Computed values

[DFT-HSE06] trigonal SnSi4C5 (P3m1, No. 156), Sn_Si⁰ (site 4 of 4), 30 atoms/cell: calculated max. energy gap near E_F = 1.418 eV, calculated gap between the highest occupied and lowest unoccupied levels = 1.418 eV
[HSE06@PBE] monoclinic Ge4SSe7 (C2, No. 5), S_Se⁰ (site 3 of 4), 36 atoms/cell: calculated max. energy gap near E_F = 2.658 eV, calculated gap between the highest occupied and lowest unoccupied levels = 2.658 eV
[DFT-r2SCAN] monoclinic GaScO3 (Cm, No. 8), Cd_Sc (6-fold site), 1 out of 6: calculated max. energy gap near E_F = 3.236 eV, calculated gap between the highest occupied and lowest unoccupied levels = 0.000 eV
[RPBE] Al2SbBi (P-4m2), neutral antisite Al on the Bi sublattice, 32-atom supercell: calculated max. energy gap near E_F = 0.572 eV, calculated gap between the highest occupied and lowest unoccupied levels = 0.000 eV
[DFT (LDA)] triclinic FeNa4O4 (P-1, No. 2), Mg_Na (site 3 of 4), 12.5% Mg-doped (remark: doubtful): calculated max. energy gap near E_F = 0.479 eV
[LAK] tetragonal SnHf2SiO8 (I-4m2, No. 119), Y_Hf (4-fold site), 1 out of 4: calculated max. energy gap near E_F = 4.105 eV, calculated gap between the highest occupied and lowest unoccupied levels = 0.000 eV
[DFT-PBEsol] rhombohedral Ge3Sn3N8 (R-3m, No. 166), Al_Sn, 1 out of 6: calculated max. energy gap near E_F = 0.764 eV, calculated gap between the highest occupied and lowest unoccupied levels = 0.000 eV
[HSE06@PBE] orthorhombic GaSBr (Pmmn, No. 59), I_Br, 1 out of 8: calculated max. energy gap near E_F = 2.153 eV, calculated gap between the highest occupied and lowest unoccupied levels = 2.153 eV
[r2SCAN+rVV10] triclinic Ga2InAl5P6As2 (P1, No. 1), Cu_i⁰, 32 atoms/cell: calculated max. energy gap near E_F = 0.891 eV, calculated gap between the highest occupied and lowest unoccupied levels = 0.000 eV
[HSE06@PBE] 3R-AlAgO2, In_Al, 1 out of 7: calculated max. energy gap near E_F = 2.570 eV, calculated gap between the highest occupied and lowest unoccupied levels = 2.570 eV; vs expt.: undoped AlAgO2 (3-layer polytype, R-3m): band gap = 3.2 eV (powder, diffuse reflectance)
[DFT-PBEsol] monoclinic GaAl2InSc4N8 (P2/m, No. 10): calculated max. energy gap near E_F = 0.799 eV, calculated gap between the highest occupied and lowest unoccupied levels = 0.799 eV
[DFT-PBEsol] monoclinic Ag8Br2SI5 (Cm, No. 8), close dopant pair: calculated max. energy gap near E_F = 0.839 eV, calculated gap between the highest occupied and lowest unoccupied levels = 0.000 eV
[DFT-PBE] tetragonal VAlSe4 (I-4, No. 82), ε_biaxial = +1.2%, strain plane (001): calculated max. energy gap near E_F = 0.291 eV, calculated gap between the highest occupied and lowest unoccupied levels = 0.291 eV
[HSEsol] trigonal Ga2In2SSe3 (P3m1, No. 156), ε_biaxial = -0.5%, strain plane (0001): calculated max. energy gap near E_F = 1.300 eV, calculated gap between the highest occupied and lowest unoccupied levels = 1.300 eV
[DFT-PBE] monoclinic TaAlN2O (Cc, No. 9), O_i⁰, 40 atoms/cell: calculated max. energy gap near E_F = 2.907 eV, calculated gap between the highest occupied and lowest unoccupied levels = 2.907 eV
[r2SCAN+D3(BJ)] α-quartz GeO2 (P3121), F substituting for O, 1 in 18: calculated max. energy gap near E_F = 2.930 eV, calculated gap between the highest occupied and lowest unoccupied levels = 0.000 eV; vs expt.: undoped GeO2 (hexagonal, quartz type, P3121): band gap = 6.6 eV